r2SCAN gives the (3 1 0) facet of Cu$_6$Zn$_2$Ge (Cmcm, #63) a vacuum work function of 4.6 eV. r2SCAN gives NiIrB (P2$_1$/m, #11) a formation energy per atom of -0.2 eV/atom. perturbation theory (r2SCAN) gives In$_2$AlSb$_3$ (I$\bar{4}$m2, #119) a high-frequency dielectric constant ε$_∞$ used in the AMSET calculation of 12.8. r2SCAN predicts that LiScSi$_2$ (Pnma, #62) (spin-orbit: if heavy) has a minimum over directions of the phonon-limited resistivity ρ at room temperature (r2SCAN, with SOC correction if any) of 33.22 μΩ·cm, a resistivity anisotropy ρ$_{max}$/ρ$_{min}$ (r2SCAN, with any spin-orbit correction) of 2.95, a Ziman resistivity ρ$_e$-ph at T = 77 K (r²SCAN plus SOC correction, if any) of 6.49 μΩ·cm, a phonon-limited TCR at room temperature (r2SCAN, including any SOC correction) of 0.395 % per K, a Drude relaxation time at room temperature of 9.0 fs and an intraband plasma energy at the r2SCAN level of 3.05 eV. r2SCAN gives ZnAl$_2$GeN$_4$ (Pmn2$_1$, #31) a compression modulus of 199 GPa. r2SCAN gives NdAsO$_4$ (I4$_1$/a, #88) a compression modulus of 149 GPa. r2SCAN+rVV10 gives anti-K2NiF4-type Sr$_4$Sb$_2$O an electron DOS mass of 0.31 m_0, a DOS effective mass m$_d$* for holes of 1.03 m_0, a smallest splitting between the lowest and next conduction bands near the conduction band minimum of 0.46 eV, a lightest principal electron mass of 0.19 m_0, a largest principal value of the conduction-band effective mass tensor of 0.89 m_0 and an energy separation between the CBM and the opposite-spin conduction band edge of 0.00 eV. r2SCAN gives NbW2Mo8 (C2/m) a formation energy per atom of 0.0 eV/atom. r2SCAN predicts that LaFeRhSi2 (P4/nmm) (no spin) has a cell volume per atom of 17 Å³/atom. r2SCAN gives Ti4Ni3 (R-3) a formation energy per atom of -0.3 eV/atom. Meep, on r2SCAN predicts that PrFeGe$_3$ (I4mm, #107) has a wire-grid polarizer extinction ratio at 365 nm of 36.5 dB and a TM transmittance of the wire-grid polarizer at 365 nm of 65 %. r2SCAN gives MgHgCd$_2$Se$_4$ (I$\bar{4}$2m, #121) a formation energy per atom of -0.8 eV/atom. anisotropic Eliashberg theory in r2SCAN gives Pr4Ge2Cl3 (P-3m1) a r2SCAN superconducting critical temperature from the anisotropic Eliashberg equations of 0.2 K. r2SCAN+rVV10 predicts that WSeS (P$\bar{3}$m1, #164) has a G of 40 GPa and a Young's modulus of 98 GPa. r2SCAN+rVV10 gives MgHgS$_2$ (P$\bar{4}$m2, #115) a density of 5.03 g/cm^3, an energy relative to competing phases of 56 meV atom⁻¹ and a cohesive energy of the solid of 3.08 eV/atom. r2SCAN gives Sm$_6$WO$_{12}$ (R$\bar{3}$, #148) (remark: 4f levels left out) a calculated band gap of 3.4 eV. r2SCAN gives the (1 1 1) facet of In$_3$AlO$_6$ (Ia$\bar{3}$, #206) a valence band maximum below the vacuum level of 6.2 eV. r2SCAN gives Mn$_8$Co (I4/mmm, #139) a cell volume per atom of 14 Å³/atom. strained cells' stresses (r2SCAN) gives chalcopyrite CdSnP$_2$ a P-wave modulus (AMSET input) of 107 GPa. r2SCAN gives Li$_2$CaBr$_4$ (C2/m, #12) a formation energy per atom of -2.0 eV/atom. r2SCAN gives ZnSiF$_6$ (R$\bar{3}$, #148) a G of 39 GPa and a Young's modulus of 88 GPa. derived from AMSET without the carriers' screening of phonons (r2SCAN's bands fitted to HSE06's, with spin-orbit coupling), and from the phonons' Boltzmann equation (r2SCAN) gives Cu2InBS4 (I-4) a ZT_max (n-type, T = 600 K, κ$_{ph}$ scaled from 300 K) of 0.15. r2SCAN predicts that TbMg (Fd-3m) has a cell volume per atom of 28 Å³/atom. Experimentally, TbMg (Pm-3m) has a volume of 26.96 Å³/atom (diffraction). r2SCAN predicts that the (131) surface of TiW2Si6 (C222) has a surface energy γ of 2.0 J/m².